DFT results

crystal & space group & case & functional & remark & result & observed \\
\hline
orthorhombic SnTi3 & - & - & r2SCAN & - & lattice constant a 5.735 Å; lattice constant b 10.50 Å; lattice constant c 4.738 Å; density 6.107 g/cm³; mean distance to the nearest neighbour 2.820 Å; shortest distance from Ti to its first shell of neighbours 2.773 Å & a = 5.87, b = 10.37, c = 4.76 Å (93 K, powder X-ray diffraction, on the paper's own axes); SnTi3 (P63/mmc): density 6 g/cm³ \\
tin selenide (SnSe) & Fm-3m, no. 225 & with the lattice vectors of CdSe & PET-OMat-S (machine-learned potential) & - & shear modulus (Hill average) 24.81 GPa; Young's modulus (Hill average) 68.85 GPa; elastic constant C11 243.3 GPa; elastic constant C12 31.15 GPa; elastic constant C44 3.22 GPa; Poisson's ratio (Hill average) 0.387 & unstrained SnSe (α, Pnma): shear modulus 16 GPa, Young's modulus 39 GPa, Poisson's ratio 0.22 \\
SnAl2PbO6 & R32, no. 155 & - & PBEsol & - & formation energy -2.04 eV per atom & - \\
NbHfO4 & P-4m2, no. 115 & - & PBE & - & volume 11.0 Å³ per atom & - \\
CoFe3Li4O8 & R-3m, no. 166 & uniaxial strain ε = +0.5% along [0001] & PBE & - & magnetic moment 0.84 μB per atom & - \\
HZO (HfZrO4) & P-4m2, no. 115 & - & PBE & without LO-TO splitting & highest zone-center phonon 637 cm⁻¹ & - \\
PtZr3S8 & R-3m, no. 166 & under biaxial strain of -1% in the (11-20) plane & r2SCAN & - & hole mass (harmonic mean over directions) 0.645 m_e & - \\
HfSnPb2O6 & P4/mmm, no. 123 & - & PBEsol & - & electron effective mass 0.28 electron masses & - \\
MgCdZn2O4 & Amm2 & +1.5% uniaxial strain along [010], other dimensions held & PBE & - & electron effective mass 0.18 electron masses & - \\
Bi2Se3 & - & sheet & LDA & - & ionization energy 6.06 eV & - \\
sodium bromide (NaBr) & Pm-3m, no. 221 & - & PBE & - & density 3.292 g/cm³; mean distance to the nearest neighbour 3.230 Å; lattice constant a 3.730 Å; mean distance from the Br site to its 8 nearest neighbours 3.230 Å & NaBr (NaCl type, Fm-3m): density 3.21 g/cm³ \\
CuCoSbP & P3m1, no. 156 & under biaxial strain of +2% in the (11-20) plane & WC & - & density of states within about 0.2 eV of the Fermi level 0.545 states/eV per atom; mean Fermi velocity 4.912 10⁵ m/s & - \\
ZnWO4 & P2/c & +1% biaxial strain in the (100) plane & PET-OMat-S+D3(BJ) (machine-learned potential) & - & energy relative to the unstrained cell 1.666 meV/atom; mean in-plane stress, positive in tension 2.357 GPa & - \\
In2CO & R-3m, no. 166 & - & MACE-MPA-0 (machine-learned potential) & - & formation energy 0.03 eV per atom & - \\
ZnSn2MgO4 & P4/nmm, no. 129 & at a pressure of 4 GPa & r2SCAN+SOC & - & hole mass (harmonic mean over directions) 0.721 m_e & - \\
L12 PtFe3 & - & - & r2SCAN & - & lowest optical phonon at the zone centre (negative if imaginary) 115.5 cm⁻¹ & - \\